DFT results

CdMn3V4O12 (space group C2/m); PBE+U; average volume per atom: 10.7 Å3/atom
InGa3O6 (space group R3), +1.2% [0001] uniaxial strain; DFT (PBE); average volume per atom: 10.9 Å3/atom
Ti4InAlO2 (space group P-6m2), -0.8% biaxial strain in the (10-10) plane; CHGNet 0.3.0 (machine-learned potential); average volume per atom: 14.1 Å3/atom
K3P (space group P63/mmc); DFT (PBE); average volume per atom: 35.7 Å3/atom
Ti6CN5 (space group C2/m), +1.5% biaxial strain parallel to (100); DFT (PBE); average volume per atom: 9.9 Å3/atom
Pb4SnS3Te2 (space group I4mm), +1.5% biaxial strain parallel to (001); SevenNet-l3i5 (machine-learned potential); average volume per atom: 31.0 Å3/atom
ZnSiN2 (space group P3m1); PBE+D3; average volume per atom: 10.6 Å3/atom
Ag3Cu3Sn2 (space group Pmm2), -1% biaxial strain parallel to (001); DFT (PBEsol); average volume per atom: 16.1 Å3/atom
BaSrHf2O6 (space group Fm-3m); MACE-MPA-0 (machine-learned potential); average volume per atom: 14.5 Å3/atom
HfGe2NbO8 (space group C222), -1.2% [010] uniaxial strain; DFT (PBE); average volume per atom: 12.8 Å3/atom
CoNi3Si8 (space group C2/m); DFT (PBE); average volume per atom: 13.2 Å3/atom
monoclinic Cu2GeS3; PBEsol+D3(BJ); average volume per atom: 17.7 Å3/atom
Ce4AuCdCu2 (space group Pmmm); DFT (PBE); average volume per atom: 22.6 Å3/atom
Ag2Cd (space group I4/mmm); CHGNet 0.3.0 (machine-learned potential) (remark: doubtful: it relaxed to a cell whose proportions differ from the given one's by over 8%); average volume per atom: 19.2 Å3/atom
SbSI (space group Pnma); DFT-LDA; average volume per atom: 27.1 Å3/atom; vs experimental value: volume 29.73 Å³/atom (diffraction)
Ge7C (space group Amm2); GFN1-xTB (tight binding); average volume per atom: 21.5 Å3/atom
Cr6BPb5C (space group Amm2); DFT (PBE); average volume per atom: 17.8 Å3/atom
WP (space group P63mc); DFT (PBEsol); average volume per atom: 15.9 Å3/atom; vs experimental value: WP (Pnma): volume 14.39 Å³/atom (diffraction)
HfSnS3O (space group Cm), +1.2% [010] uniaxial strain; PET-OMat-S (machine-learned potential); average volume per atom: 21.5 Å3/atom
Ga4AlAs5 (space group I-4); PET-MAD-S 1.6+D3(BJ) (machine-learned potential); average volume per atom: 22.5 Å3/atom
wurtzite MgO (space group P63mc); PW91; average volume per atom: 12.1 Å3/atom; vs experimental value: MgO (Fm-3m): volume 9.34 Å³/atom (300 K, diffraction)
Ti5Sn3 (space group P63/mcm), +2.4% biaxial strain parallel to (0001); PET-OMat-S (machine-learned potential); average volume per atom: 19.9 Å3/atom; vs experimental value: unstrained Ti5Sn3 (P63/mcm): volume 19.13 Å³/atom (diffraction)
ZrTi3Si4 (space group Pm); DFT (r2SCAN); average volume per atom: 15.5 Å3/atom
ZrHfSi2 (space group P21/m); PET-MAD-S 1.6 (machine-learned potential); average volume per atom: 17.3 Å3/atom
LaGdCuO4 (space group I4mm); SevenNet-l3i5 (machine-learned potential); average volume per atom: 13.8 Å3/atom
cubic perovskite BaGeO3 (space group Pm-3m); DFT (PBEsol); average volume per atom: 12.0 Å3/atom
SnPt2Te6 (space group P-3m1), -1.6% [0001] uniaxial strain; PBE+D3(BJ); average volume per atom: 25.8 Å3/atom
delafossite AgAlO2 (space group R-3m); MACE-MPA-0 (machine-learned potential); average volume per atom: 11.5 Å3/atom; vs experimental value: AgAlO2 (P63/mmc): volume 11.09 Å³/atom (diffraction)
HfTe2 (space group Pa-3); DFT-LDA; average volume per atom: 27.9 Å3/atom
Hf4Ga3Al (space group Pmmm); DFT (PBEsol); average volume per atom: 17.9 Å3/atom
Ga2AlPSb2 (space group P3m1); PET-MAD-S 1.6 (machine-learned potential); average volume per atom: 26.2 Å3/atom
Ag2PdAl (space group F-43m); revPBE; average volume per atom: 16.6 Å3/atom